Simulation summary

crystal & symmetry & system & method & remark & result & experiment \\
\hline
rutile NbO2 & P42/mnm & - & PBE & - & volume 12.0 Å³ per atom & NbO2 (I41/a): volume 11.69 Å³/atom (diffraction) \\
CaVPd & Pbcm & - & PBE & - & net magnetic moment 0.00 μB per atom & - \\
FeCoB2 & Pmn21 & -1.5% biaxial strain in the (010) plane, other dimensions held & PBE & - & net magnetic moment 0.28 μB per atom & - \\
tetragonal In$_2$Te$_5$ & I4/m & - & r2SCAN+D4 & without LO-TO splitting & highest zone-center phonon frequency 194 cm⁻¹ & - \\
hexagonal AgCuAl$_2$ & P$\bar{6}$m2 & - & EAM (force field) & doubtful: it relaxed to a cell whose proportions differ from the given one's by over 8% & bulk modulus 103 GPa & - \\
tsumoite (BiTe) & - & - & PBE+D3(BJ) & - & elastic constant C44 39.23 GPa; Poisson's ratio (Hill average) 0.248 & - \\
LiAsI4 & C2/m & - & r2SCAN+D3(BJ) & - & lowest optical phonon at the zone centre (negative if imaginary) -37.96 cm⁻¹ & - \\
rhombohedral RuNiGe$_4$ & R$\bar{3}$m & (11$\bar{2}$0) plane strained biaxially by +2% & PBEsol & - & density of states within about 0.2 eV of the Fermi level 0.494 states/eV per atom; energy relative to the unstrained cell 4.735 meV/atom; mean in-plane stress, positive in tension 2.440 GPa & - \\
cubic BaZrO$_3$ & - & (001) plane strained biaxially by +3% & MACE-MPA-0 (machine-learned potential) & without LO-TO splitting & highest zone-center phonon frequency 496 cm⁻¹ & unstrained BaZrO3 (cubic perovskite, Pm-3m): highest zone-centre phonon 516 cm⁻¹ (single crystal, infrared reflectivity with Kramers-Kronig analysis) \\
tetragonal LiMgP & P4/nmm & - & PBEsol & - & hole mass (harmonic mean over directions) 0.555 m_e & - \\
Pt3SeS5 & P3m1 & +3% biaxial strain in the (0001) plane & rev-vdW-DF2 & - & volume 18.6 Å³ per atom & - \\
tetragonal ordered MgS$_{0.5}$Se$_{0.5}$ & P$\bar{4}$m2 & (001) plane strained biaxially by +1.2% & PET-OMat-S (machine-learned potential) & - & energy relative to the unstrained cell 1.044 meV/atom; mean in-plane stress, positive in tension 0.546 GPa & - \\
trigonal GeSSe & P3m1 & under uniaxial strain of -1% in the [11$\bar{2}$0] direction & PBE+D3(BJ) & - & volume 20.7 Å³ per atom & - \\
RhPd2 & C2/m & - & PBE & - & shortest distance from Rh to its first shell of neighbours 2.665 Å; longest distance from Rh to its first shell of neighbours 2.802 Å & - \\
GaAlN2 & Cm & - & LDA & - & hole mass (harmonic mean over directions) 0.598 m_e & - \\
tetragonal Zr$_2$Ge$_2$TeO & P4mm & under 10 GPa & PBEsol & doubtful: the average over energy may be far from the value at the Fermi level itself, and can even change the other way & density of states within about 0.2 eV of the Fermi level 0.161 states/eV per atom & - \\
Bi$_5$SbSe$_9$ & - & 2D form & PET-OMAD-S (machine-learned potential) & - & formation energy -0.35 eV per atom & - \\
rhombohedral LuNaO$_2$ & R$\bar{3}$m & under 1.5 GPa & r2SCAN & - & lattice constant a 3.382 Å; lattice constant c 19.22 Å; density 6.016 g/cm³; mean distance to the nearest neighbour 2.138 Å; mean distance from the Na site to its 2 nearest neighbours 2.103 Å & LuNaO2 (R-3m) at ambient pressure: a = 3.334, c = 16.549 Å (powder XRD) \\
orthorhombic Mg$_2$CrMn$_2$O$_8$ & Pmn2$_1$ & - & r2SCAN & - & net magnetic moment 0.62 μB per atom & - \\
α-Si3N4 & P31c & -0.8% biaxial strain in the (10-10) plane & GFN1-xTB (tight binding) & - & volume 11.3 Å³ per atom & unstrained Si3N4 (P31c): volume 10.49 Å³/atom (diffraction) \\
orthorhombic InVSe$_4$ & Pmn2$_1$ & ε$_{biax}$ = +1.6% in the (001) plane, all other strains zero & PBE+D3(BJ) & doubtful: the average over energy may be far from the value at the Fermi level itself, and can even change the other way & density of states within about 0.4 eV of the Fermi level 0.593 states/eV per atom & - \\
orthorhombic Zn$_2$NBr & Pnma & - & HSE06@PBE & - & calculated smallest direct gap 3.070 eV & Zn2NBr (Pna21): band gap 3.28 eV \\
α-AlF$_3$ & R$\bar{3}$c & under 8 GPa & PBE & - & mean electron effective mass 0.54 electron masses & - \\
monoclinic HfO2 & P21/c & +2.4% uniaxial strain along [010] & r2SCAN & - & mean electron effective mass 1.23 electron masses & - \\